First-principles data

GaInSe$_2$Te (space group Cm) by r²SCAN → density of states within about 0.2 eV of the Fermi energy 0.100 states/eV per atom
IrNiFe$_2$Ge$_8$ (space group Immm) by GGA-PBEsol → theoretical bandgap energy 0.0 eV
TaNbInB (space group P-3m1), on the lattice of TaNbInC by MGGAC → density of states within about 0.2 eV of the Fermi energy 0.213 states/eV per atom
SiSSe (space group P2$_1$/c), uniaxial strain ε = -2% along [001] by r2SCAN+D3(BJ) → onset energy of strong light absorption (abs. coeff. 10/μm) 3.804 eV, reflectance (589 nm) 17.94 %, n at 589 nm 2.469, optical extinction coefficient at a wavelength of 589 nm 0.000, n at 193 nm 2.513, optical extinction coefficient at a wavelength of 193 nm 1.637
Cd$_3$Au$_2$Y$_3$ (space group P$\bar{6}$2m) by GGA-PBEsol → formation enthalpy -0.6 eV atom⁻¹
Y$_2$S$_3$ (diyttrium trisulfide) (space group Fddd), (001) in-plane biaxial strain of -1% by HSE06 → theoretical smallest valence-to-conduction band gap at the same k-point 2.722 eV [experimental value: unstrained Y2S3 (monoclinic, P21/m): band gap 2.58 eV]
ZrTiGeSi3 (space group C2), +2.4% uniaxial strain along [001] by r²SCAN → mean atomic volume 16 Å³/atom
NaInCr2O8 (space group C2/m) by HSE06 → formation enthalpy -1.6 eV atom⁻¹
Pb2SiGe2 (space group Cm) by LAK → density of states within about 0.2 eV of the Fermi energy 0.120 states/eV per atom
TiSi$_2$O$_6$ (space group C2), uniaxial strain ε = +1.2% along [010] by LDA (remark: doubtful) → electron effective mass 6.18 m0
SrTaH7 (space group P21/m) by HSE06 → shortest Ta–neighbor distance in the first coordination shell 1.761 Å, maximum first-shell Ta–neighbour separation r$_{max}$ 2.050 Å
Nb$_2$PdS$_6$ (space group C2/m), (010) in-plane biaxial strain of +1.2% by r2SCAN+D3(BJ) → maximum first-shell Pd–neighbour separation r$_{max}$ 2.349 Å, ε$_{zz}$ (z normal to the (010) plane) -0.275 %
Co$_3$Pt$_2$Mn (space group C2/m), uniaxial strain ε = -0.75% along [010] by PBEsol+DMFT → largest paramagnetic-state d-shell local moment at long times 3.217 Bohr magnetons, largest instantaneous d-shell magnetic moment 3.474 Bohr magnetons
Sr4CuAuAs2 (space group P4/mmm) by r²SCAN → elastic Debye temperature θ$_D$ 241.3 K
Pt$_4$Pd$_4$Fe (space group C2/m), with the lattice vectors of FePd$_4$Ni$_4$ by r²SCAN → theoretical bandgap energy 0.0 eV
CoKO$_2$ (space group P6$_3$/mmc) by AM05 → formation enthalpy -1.3 eV atom⁻¹
BaCr2O4 (space group Imma) by GGA-PBEsol (remark: not the ground state) → largest local magnetic moment (spin contribution) 2.374 Bohr magnetons
Bi2Sb2STe5 (space group P2/m) by HSE06+D3 → theoretical smallest valence-to-conduction band gap at the same k-point 0.479 eV
Ni$_2$PdPt$_2$Fe$_2$ (space group C2/m), uniaxial strain ε = +0.5% along [001] by BEEF-vdW → density of states within about 0.2 eV of the Fermi energy 0.847 states/eV per atom, near-E$_F$ spin polarization -60.79 %, largest local magnetic moment (spin contribution) 2.880 Bohr magnetons
HfSn3O8 (space group P2) by GGA-PBEsol → hole effective mass (harmonic mean over directions) 2.409 m0
CoTi (space group Pnma) by MACE-MPA-0 (machine-learned potential) → formation enthalpy -0.4 eV atom⁻¹ [experimental value: CoTi (Pm-3m): formation enthalpy -82.6 kJ/mol (298 K, direct synthesis calorimetry)]
double perovskite IrZnLa$_2$O$_6$, at 5 gigapascals by r²SCAN → mean atomic volume 12 Å³/atom
Al$_8$Ni$_2$Rh$_4$PtIr (space group Imm2) by SCAN → density of states within about 0.4 eV of the Fermi energy 0.438 states/eV per atom
KYbSe$_2$ (potassium ytterbium selenide) (space group P6$_3$/mmc) by r²SCAN → bulk modulus 42 GPa
MoTiVS$_6$ (space group P3m1), with the lattice vectors of WTiMoS$_6$ by HSE06+D3(BJ) (remark: doubtful: the average over energy may be far from the value at the Fermi level itself, and can even change the other way) → density of states within about 0.2 eV of the Fermi energy 0.093 states/eV per atom
MnMgSe$_2$ (space group P4/mmm), at 5 gigapascals by HSE06 (remark: not the ground state) → largest local magnetic moment (spin contribution) 4.638 Bohr magnetons
Be2BO3H (space group R-3c), -1.5% biaxial strain in the (0001) plane by HSE06 → theoretical bandgap energy 7.8 eV
Al$_3$Co$_2$Fe$_3$ (space group R3m), at 3 gigapascals by GGA-PBEsol → unit cell dimension a 3.954 Å, lattice parameter c 19.44 Å, density 6.933 g/cm3, average nearest-neighbor distance ⟨d$_{NN}$⟩ 2.399 Å, shortest Al–neighbor distance in the first coordination shell 2.389 Å, maximum first-shell Al–neighbour separation r$_{max}$ 2.804 Å
Ni$_6$PdCo (space group P$\bar{6}$m2) by r²SCAN → density of states within about 0.2 eV of the Fermi energy 1.476 states/eV per atom, near-E$_F$ spin polarization -80.52 %, largest local magnetic moment (spin contribution) 2.064 Bohr magnetons
Co4ZnIn3 (space group P4/mmm) by r2SCAN+rVV10 → density of states within about 0.2 eV of the Fermi energy 0.538 states/eV per atom
ordered Sn$_{0.125}$Ge$_{0.125}$Si$_{0.75}$ (space group I$\bar{4}$), +2.4% (100) biaxial strain, out-of-plane dimension fixed by CAM-B3LYP → theoretical smallest valence-to-conduction band gap at the same k-point 3.641 eV
WNbCN (space group P3m1) by SevenNet-0 (machine-learned potential) → mean atomic volume 11 Å³/atom